Computed values

wurtzite cadmium selenide was studied in r2SCAN, where its energy required to separate the solid into free neutral atoms equals 2.57 eV per atom. In experiments on it, the cohesive energy is 2.46 eV per atom (Born-Haber cycle). Within r2SCAN+rVV10, AlB2-type magnesium diboride is found to have a lattice parameter along the a axis of 3.066 Å and a lattice constant c of 3.506 Å. Experiment gives it a = 3.082, c = 3.522 Å (300 K, powder X-ray diffraction). Within PBEsol, rock-salt NaBr (Fm-3m) is found to have an orientation-averaged shear modulus G of 12.2 GPa, an isotropic Young's modulus of 30.7 GPa, an isotropic Poisson ratio ν of 0.262, a second-order elastic constant C11 of 45.5 GPa, a second-order elastic constant C12 of 9.5 GPa and a second-order elastic constant C13 of 9.5 GPa. Experiment gives NaBr (Fm-3m) a shear modulus of 11.6 GPa, a Young's modulus of 28 GPa (cubic, 293 K, polycrystalline average calculated from single-crystal elastic data), a Poisson's ratio of 0.264 (rock salt, 295 K, Hill average of single-crystal constants, ultrasonic pulse), a C11 of 38.7 GPa (rock-salt, single crystal, 293 K) and a C12 of 9.86 GPa (NaCl structure, single crystal, 4.2 K, adiabatic). GdIn3 (#221) was studied in B3LYP, where its atomic volume equals 26.4 Å^3/atom. Within HSE06+D3, EuWO4 (I41/a) (remark: D3 may have made this false) is found to have an enthalpy of formation of -2.66 eV per atom. spinel zinc gallate was studied in PBE, where its atomic volume equals 10.8 Å^3/atom. Within MS2, titanium tin carbide MAX phase (#194) is found to have an orientation-averaged shear modulus G of 100 GPa, an isotropic Young's modulus of 245 GPa, an isotropic Poisson ratio ν of 0.225, a second-order elastic constant C11 of 281 GPa, a second-order elastic constant C12 of 86.4 GPa and a second-order elastic constant C13 of 80.7 GPa. In the lab, it shows a shear modulus of 83.9 GPa, a Young's modulus of 207.4 GPa and a Poisson's ratio of 0.24. Within optB88-vdW, rock-salt strontium oxide is found to have an enthalpy of formation of -3.06 eV per atom. When it is measured, the formation enthalpy is -592 kJ/mol (NaCl type, 298 K).